Q: What does hybrid DFT (HSE06) give for Cu3As [Pm-3m]?
A: The density is 4.550 g/cm³, the mean distance to the nearest neighbour is 2.297 Å, the lattice constant a is 4.593 Å and the mean distance from the As site to its 6 nearest neighbours is 2.297 Å.
In the lab, Cu3As (cubic, I-43d) shows a density of 8 g/cm³.

Q: What does hybrid DFT (HSE06) give for Ta3Co5 [Cmmm]?
A: The energy of formation is 0.22 eV per atom.

Task: estimate the DFT (r2SCAN) result for CaMo2O5 [P2_1/m] (ε_biax = +1.5% in the (100) plane).
Answer: lattice constant a 5.164 Å, lattice constant b 3.387 Å, lattice constant c 12.00 Å, density 4.935 g/cm³, mean distance to the nearest neighbour 1.943 Å and shortest distance from Ca to its first shell of neighbours 2.384 Å

Task: estimate the DFT (r2SCAN) result for MgHfSiO5 [Cc] (at 12 GPa).
Answer: static permittivity 10.0

Task: estimate the r2SCAN+rVV10 result for Ga2AlB2N5 [Imm2] (at 6 GPa).
Answer: longest distance from Al to its first shell of neighbours 1.863 Å and change in volume -2.238 %

Q: What does DFT (LDA) give for SrGeN2 [I-42d]?
A: The computed smallest direct gap is 2.875 eV.

Q: What does DFT (r2SCAN) give for AgY2Sc [P4/mmm] (same cell size and shape as MgY2Sc)?
A: The density of states within about 0.2 eV of the Fermi level is 1.642 states/eV per atom, the mean Fermi velocity is 2.066 10⁵ m/s, the Drude plasma energy (mean over directions) is 3.029 eV, the Drude plasma energy (in the basal plane) is 3.210 eV, the Drude plasma energy (along c) is 2.630 eV and the resistivity times mean free path, ρλ (mean over directions) is 13.23 10⁻¹⁶ Ω m².

Task: estimate the SevenNet-l3i5 (machine-learned potential) result for PdNiSn [P4/nmm].
Answer: energy of formation -0.39 eV per atom

Q: What does DFT (r2SCAN) give for Li2MgCl2Br2 [Cmmm]?
A: The volume is 21.5 Å³ per atom.

Q: What does DFT (r2SCAN) give for ZrIr2Cu [P4/mmm]?
A: The resistivity at 300 K is 23.1 μΩ cm.

Q: What does hybrid DFT (HSE06) give for Nb2B [R3m] (remark: doubtful: it includes the strain energy of another functional's geometry)?
A: The energy of formation is -0.33 eV per atom.

Task: estimate the MS-B86bl result for K2BaSrI6 [C2/m].
Answer: hole mass (harmonic mean over directions) 1.393 m_e

Task: estimate the HSEsol result for NbP2 [C2/m].
Answer: volume 15.5 Å³ per atom

Q: What does DFT (LDA) give for 4H-SiC [P6_3mc] (remark: without LO-TO splitting)?
A: The top optical phonon is 918 cm⁻¹.
Experiment gives SiC (3C (zinc blende), F-43m) a highest zone-centre phonon of 797.5 cm⁻¹ (292 K, FTIR reflectance).

Task: estimate the HSE12 result for trigonal Se [P3_121].
Answer: computed band gap 1.88 eV
When Se (P3121) is measured, the band gap is 1.8 eV (hexagonal selenium, quoted experimental value).

Q: What does rVV10 give for SnGe3O4 [P1] (ε_biax = +0.75% in the (001) plane) (remark: without LO-TO splitting)?
A: The top optical phonon is 531 cm⁻¹.